| Crystal | Symmetry | experiment | Theory | Average volume per atom [A^3/atom] |
|---|---|---|---|---|
| Ca4Ti4O11 | P1 | - | DFT-r2SCAN | 12 |
| cubic ZrIrBi | F-43m, cubic | - | r²SCAN+rVV10 | 22 |
| monoclinic Na3BP2 | P21/c, monoclinic | volume = 23.12 Å³/atom (diffraction) | r²SCAN+rVV10 | 22 |
| HfZr3C4 | Pm-3m | - | DFT-r2SCAN | 13 |
| Pd2HfIn | Fm-3m | - | DFT-r2SCAN | 17 |
| rhombohedral Al2Se3 | R-3c, rhombohedral | Al2Se3 (Cc): volume = 24.63 Å³/atom (diffraction) | DFT-r2SCAN | 21 |
| tetragonal Cd4BeTe5 | I-4, tetragonal | - | r²SCAN+rVV10 | 32 |
| HfVI6 | P-31m | - | r²SCAN+U | 41 |
| orthorhombic LiNiSbO4 | Imma, orthorhombic | - | r²SCAN+rVV10 | 11 |
| hexagonal LiClO4·3H2O | P63mc, hexagonal | volume = 9.38 Å³/atom (diffraction) | r²SCAN+rVV10 | 9 |
| orthorhombic KWSbO6 | Ima2, orthorhombic | - | DFT-r2SCAN | 15 |
| WC-type NbN | - | volume = 10.44 Å³/atom (diffraction) | DFT-r2SCAN | 11 |